trigonal strontium arsenide Sr₃As₂ in P-3m1 by PET-OMat-S (machine-learned potential) (remark: doubtful: it relaxed to a cell whose proportions differ from the given one's by over 8%) => Hill-averaged shear modulus G_H 12.99 GPa, aggregate Young's modulus Y (VRH) 33.64 GPa, elastic constant C11 59.13 GPa, elastic constant C12 26.81 GPa, elastic constant C13 26.32 GPa, elastic constant C33 22.46 GPa
orthorhombic Zr-Nb-Al compound ZrNbAl₆ in Amm2 by PET-MAD-S 1.6 (machine-learned potential) => Hill-averaged shear modulus G_H 54.66 GPa, aggregate Young's modulus Y (VRH) 139.7 GPa, ν_VRH 0.278, polycrystalline longitudinal elastic wave velocity v_l 6.368 km/s, transverse elastic wave velocity in the polycrystal 3.533 km/s, Debye temperature from elastic constants 461.1 K
TaMoMn in Imma by SevenNet-l3i5 (machine-learned potential) => Hill-averaged shear modulus G_H 48.49 GPa, aggregate Young's modulus Y (VRH) 135.1 GPa, ν_VRH 0.393, polycrystalline longitudinal elastic wave velocity v_l 4.786 km/s, transverse elastic wave velocity in the polycrystal 2.012 km/s, Debye temperature from elastic constants 272.7 K
tetragonal Mg-Cu-In compound Mg₅CuIn in P4/mmm by MACE-MPA-0 (machine-learned potential) => Hill-averaged shear modulus G_H 20.97 GPa, aggregate Young's modulus Y (VRH) 53.47 GPa, elastic constant C11 66.46 GPa, elastic constant C12 24.53 GPa, elastic constant C13 30.06 GPa, elastic constant C33 54.60 GPa
orthorhombic Ta-Fe-Ir-Ni compound TaFeIrNi in Pmmm by PET-OMat-S (machine-learned potential) => Hill-averaged shear modulus G_H 113.9 GPa, aggregate Young's modulus Y (VRH) 288.9 GPa, ν_VRH 0.269, polycrystalline longitudinal elastic wave velocity v_l 4.893 km/s, transverse elastic wave velocity in the polycrystal 2.752 km/s, Debye temperature from elastic constants 383.2 K
orthorhombic Y-Pd-Cd-Pb compound Y₃Pd₃CdPb₂ in Amm2 by PET-OMat-S (machine-learned potential) => Hill-averaged shear modulus G_H 31.33 GPa, aggregate Young's modulus Y (VRH) 82.53 GPa, ν_VRH 0.317, polycrystalline longitudinal elastic wave velocity v_l 3.596 km/s, transverse elastic wave velocity in the polycrystal 1.861 km/s, Debye temperature from elastic constants 219.1 K
monoclinic Sr₂Ag₂SeTeF₂ in Cm by SevenNet-0 (machine-learned potential) => Hill-averaged shear modulus G_H 15.58 GPa, aggregate Young's modulus Y (VRH) 42.14 GPa, ω_max(Γ) of the simulation cell 270.6 cm^-1, energy difference ΔE with respect to the P4mm ordered configuration 3.151 meV atom⁻¹, ν_VRH 0.352, polycrystalline longitudinal elastic wave velocity v_l 3.377 km/s
hexagonal scandium oxide Sc₂O₃ in P6₃/mmc, constrained to the Ga₂O₃ lattice by PBEsol => Hill-averaged shear modulus G_H 65.71 GPa, aggregate Young's modulus Y (VRH) 184.7 GPa, elastic constant C11 489.1 GPa, elastic constant C12 410.6 GPa, elastic constant C13 196.0 GPa [experiment: Sc2O3 (Ia-3): shear modulus 90.5 GPa (on a polycrystal); unstrained Sc2O3 (cubic, Ia-3): Young's modulus 200 GPa]
trigonal ordered Cd₀.₅Hg₀.₅S₀.₂₅Te₀.₇₅ in P3m1 by SevenNet-0 (machine-learned potential) => Hill-averaged shear modulus G_H 7.85 GPa, aggregate Young's modulus Y (VRH) 21.88 GPa, elastic constant C11 43.59 GPa, elastic constant C12 31.19 GPa, elastic constant C13 25.74 GPa, elastic constant C33 54.96 GPa
hexagonal potassium lutetium oxide KLuO₂ in P6₃/mmc, external pressure of 10 GPa by PBEsol+D3(BJ) => Hill-averaged shear modulus G_H 79.61 GPa, aggregate Young's modulus Y (VRH) 202.1 GPa, elastic constant C11 274.5 GPa, elastic constant C12 98.91 GPa, elastic constant C13 83.49 GPa
trigonal lanthanum zirconium niobium oxide LaZrNbO₆ in P-31c by PBEsol => Hill-averaged shear modulus G_H 54.38 GPa, aggregate Young's modulus Y (VRH) 144.3 GPa, elastic constant C11 269.9 GPa, elastic constant C12 140.7 GPa, elastic constant C13 94.07 GPa
trigonal ordered MoS₀.₅Se₀.₅Te in P3m1 by r2SCAN+D3(BJ) => Hill-averaged shear modulus G_H 33.90 GPa, aggregate Young's modulus Y (VRH) 82.15 GPa, elastic constant C11 164.3 GPa, elastic constant C12 38.17 GPa, elastic constant C13 11.41 GPa
tetragonal iron titanium silicide FeTi₂Si₂ in P4/mbm by SevenNet-0 (machine-learned potential) => Hill-averaged shear modulus G_H 60.47 GPa, aggregate Young's modulus Y (VRH) 159.3 GPa, elastic constant C11 190.3 GPa, elastic constant C12 102.3 GPa, elastic constant C13 127.0 GPa, elastic constant C33 231.1 GPa
monoclinic Hf₅TeS₃ in Cm by PET-MAD-S 1.6 (machine-learned potential) => Hill-averaged shear modulus G_H 49.75 GPa, aggregate Young's modulus Y (VRH) 126.7 GPa, ν_VRH 0.274, polycrystalline longitudinal elastic wave velocity v_l 3.989 km/s, transverse elastic wave velocity in the polycrystal 2.226 km/s, Debye temperature from elastic constants 269.5 K
tetragonal Ti₂PtNiCu₂Al₂ in P-4m2 by SevenNet-l3i5 (machine-learned potential) => Hill-averaged shear modulus G_H 27.94 GPa, aggregate Young's modulus Y (VRH) 79.04 GPa, elastic constant C11 209.3 GPa, elastic constant C12 102.5 GPa, elastic constant C13 149.9 GPa, elastic constant C33 160.7 GPa
orthorhombic lead platinum oxide PbPtO₃ in Cmcm, constrained to the BaPtO₃ lattice by MACE-MPA-0 (machine-learned potential) => Hill-averaged shear modulus G_H 30.14 GPa, aggregate Young's modulus Y (VRH) 78.40 GPa, ν_VRH 0.301, polycrystalline longitudinal elastic wave velocity v_l 3.176 km/s, transverse elastic wave velocity in the polycrystal 1.696 km/s, Debye temperature from elastic constants 232.5 K
trigonal sodium thallium mercury antimonide NaTlHg₂Sb₂ in P-3m1 by MACE-MPA-0+D3(BJ) (machine-learned potential) => Hill-averaged shear modulus G_H 13.44 GPa, aggregate Young's modulus Y (VRH) 34.98 GPa, elastic constant C11 68.45 GPa, elastic constant C12 34.93 GPa, elastic constant C13 22.26 GPa, elastic constant C33 23.39 GPa
tetragonal barium lead sulfide BaPb₃S₄ in P4/mmm by AM05 (remark: doubtful: the cell is unstable against strain in DFT) => Hill-averaged shear modulus G_H 28.03 GPa, aggregate Young's modulus Y (VRH) 71.87 GPa, elastic constant C11 94.97 GPa, elastic constant C12 56.52 GPa, elastic constant C13 16.15 GPa, elastic constant C33 127.7 GPa
Ba2SnO4 in Fddd by MACE-MPA-0 (machine-learned potential) => Hill-averaged shear modulus G_H 20.31 GPa, aggregate Young's modulus Y (VRH) 54.47 GPa, ν_VRH 0.341, polycrystalline longitudinal elastic wave velocity v_l 4.038 km/s, transverse elastic wave velocity in the polycrystal 1.983 km/s, Debye temperature from elastic constants 240.3 K
C7H4F2Se in P21/m by rVV10 => Hill-averaged shear modulus G_H 3.51 GPa, aggregate Young's modulus Y (VRH) 9.44 GPa, ν_VRH 0.346
Cr3Si-type Nb₃Rh by PET-OMat-S (machine-learned potential) => Hill-averaged shear modulus G_H 93.40 GPa, aggregate Young's modulus Y (VRH) 242.6 GPa, elastic constant C11 388.2 GPa, elastic constant C12 106.6 GPa, elastic constant C44 70.56 GPa, ν_VRH 0.298
BaPbCl in R-3m by vdW-DF3-opt1 => Hill-averaged shear modulus G_H 14.62 GPa, aggregate Young's modulus Y (VRH) 38.38 GPa, elastic constant C11 54.64 GPa, elastic constant C12 30.51 GPa, elastic constant C13 23.28 GPa, elastic constant C33 46.64 GPa
tetragonal Sc-Mn-Ag compound Sc₂MnAg in P4/mmm by SevenNet-0 (machine-learned potential) => Hill-averaged shear modulus G_H 21.55 GPa, aggregate Young's modulus Y (VRH) 57.05 GPa, elastic constant C11 83.32 GPa, elastic constant C12 28.16 GPa, elastic constant C13 45.24 GPa, elastic constant C33 84.68 GPa
monoclinic Pb₇STe₆ in C2/m by SevenNet-0 (machine-learned potential) => Hill-averaged shear modulus G_H 20.05 GPa, aggregate Young's modulus Y (VRH) 51.24 GPa, ν_VRH 0.278, polycrystalline longitudinal elastic wave velocity v_l 2.888 km/s, transverse elastic wave velocity in the polycrystal 1.602 km/s, Debye temperature from elastic constants 163.8 K